DFT results

## tetragonal SnO (I4/m, #87), +2.4% biaxial strain in the (100) plane, other dimensions held
r2SCAN+rVV10 results
electron effective mass: 1.00 m₀

## SnIBr2 (C2/m), -3% biaxial strain in the (001) plane
DFT (LDA) results
cell volume per atom: 34.5 Å^3/atom

## Mn6ZnSn (Pm), at 2 GPa
DFT-HSE06 results
remark: doubtful: the cells may be in different spin or electronic states, so their differences needn't come from the stated change
net spin moment: 0.15 Bohr magnetons per atom

## orthorhombic BaCu3InS4 (Ama2, #40)
PET-OMat-S (machine-learned potential) results
cell volume per atom: 21.5 Å^3/atom

## trigonal Cu2Al3 (P-3m1, #164), +2.4% uniaxial strain along [1-100], other dimensions held
DFT-PBEsol results
DOS near E_F (about ±0.2 eV): 0.284 states/eV per atom
strain energy: 4.463 meV/atom
longitudinal stress in uniaxial tension (+) or compression (−): 4.094 GPa

## tetragonal K5AgO2Po (P4/mmm, #123)
WC results
formation energy per atom: -1.08 eV per atom

## tetragonal Al4MnCu (P4/mmm, #123)
DFT-HSE06 results
remark: doubtful: it includes the strain energy of another functional's geometry
formation energy per atom: 0.06 eV per atom

## tiemannite (HgSe), +2.4% shear strain between [110] and [001]
MACE-MPA-0+D3(BJ) (machine-learned potential) results
strain energy: 0.964 meV/atom
τ: 0.433 GPa

## double perovskite Cs2AgAuCl6 (I4/mmm, #139), +2.4% uniaxial strain along [001], other dimensions held
DFT-PBEsol results
hole effective mass (harmonic mean over directions): 0.336 m₀
strain energy: 1.187 meV/atom
longitudinal stress in uniaxial tension (+) or compression (−): 0.650 GPa

## tetragonal Ag5Au2 (I4/mmm, #139), -1% biaxial strain in the (100) plane
HISS results
calculated E_g: 0.00 eV

## monoclinic V2Sn2S5Se3 (Pm, #6)
PBEsol+DMFT results
calculated E_g: 0.00 eV

## hexagonal YAuPb (P6_3/mmc, #194), on the lattice of YCuPb
rev-vdW-DF2 results
DOS near E_F (about ±0.2 eV): 0.484 states/eV per atom

## rhombohedral NbS2 (R-3m, #166), -1.2% biaxial strain in the (0001) plane
HSE06+D3(BJ) results
calculated E_g: 0.00 eV
expt.: unstrained NbS2 (P63/mmc): band gap = 0 eV (a metal, no gap)

## trigonal PdNi3Au3In5 (P3m1, #156)
DFT-r2SCAN results
DOS near E_F (about ±0.4 eV): 0.463 states/eV per atom

## tetragonal Y2InGa2P5 (I4mm, #107)
DFT-PBEsol results
cell volume per atom: 19.8 Å^3/atom

## monoclinic Cu4Zn2SiGeSe6Te2 (Pm, #6), +5.4% shear strain between [010] and [100]
DFT-HSE06 results
calculated E_g (direct): 0.869 eV
strain energy: 6.998 meV/atom
τ: 1.792 GPa

## orthorhombic K2ZnSe2 (Ibam, #72), on the lattice of K2MnSe2
DFT-r2SCAN results
bulk modulus B_0: 19 GPa

## tetragonal Ba2In7Sn (P-4m2, #115)
BLYP results
DOS near E_F (about ±0.2 eV): 0.296 states/eV per atom

## trigonal InSnO3 (P-31m, #162)
DFT-PBEsol results
remark: doubtful
static relative permittivity: 12.1

## trigonal RbAlSe2O8 (P-3m1, #164), at 16 GPa
DFT-r2SCAN results
unit-cell edge length a: 5.102 angstrom
cell length c: 6.565 angstrom
density: 4.469 g cm⁻³
avg. NN distance r_NN: 1.714 angstrom
min. O–1NN distance: 1.613 angstrom
maximum first-shell O–neighbour separation r_max: 1.616 angstrom

## tetragonal Ba3GeS4 (P4/mmm, #123), on the lattice of Ba3SnS4
BEEF-vdW results
electron effective mass: 0.30 m₀

## rhombohedral VSnO2 (R-3m, #166)
r2SCAN+SOC results
net spin moment: 0.47 Bohr magnetons per atom

## orthorhombic TaSi3C4 (Amm2, #38), at 6 GPa
GFN1-xTB (tight binding) results
calculated E_g: 0.00 eV

## tetragonal Sc2OS2 (P4/nmm, #129), +1.2% biaxial strain in the (001) plane
DFT-r2SCAN results
ε_zz (z normal to the (001) plane): -0.745 %

## rhombohedral Ag2O (R-3m, #166), +3.6% biaxial strain in the (0001) plane
DFT-r2SCAN results
ε_zz (z normal to the (0001) plane): -4.118 %

## tetragonal CuSnOS (P4/nmm, #129)
rev-vdW-DF2 results
formation energy per atom: -0.64 eV per atom

## trigonal TlIrCrO6 (P312, #149)
rSCAN results
remark: doubtful
net spin moment: 0.00 Bohr magnetons per atom

## ferrocene (C10H10Fe) (P2_1/c, #14), at 4 GPa
rVV10 results
cell volume per atom: 7.5 Å^3/atom

## KCN (Cc), at 2 GPa
DFT-PBEsol results
calculated E_g (direct): 4.771 eV

## Fe (Fm-3m)
DFT-PBEsol results
remark: doubtful
maximum local spin moment: 0.414 μB
expt.: Fe (fcc, Fm-3m): ordered moment = 0.7 μB (for Fe, metastable fcc phase)

## FeGa (Pm-3m)
PET-OMat-S (machine-learned potential) results
shear modulus (VRH average): 56.11 GPa
Young's modulus (Voigt–Reuss–Hill average): 151.2 GPa
elastic stiffness constant C11: 199.5 GPa
elastic stiffness constant C12: 148.3 GPa
elastic stiffness constant C44: 94.24 GPa
VRH Poisson's ratio: 0.348

## BaTl4Sb2 (C2/m)
DFT-PBEsol results
Tl-site bond distance averaged over the first neighbor shell: 3.306 angstrom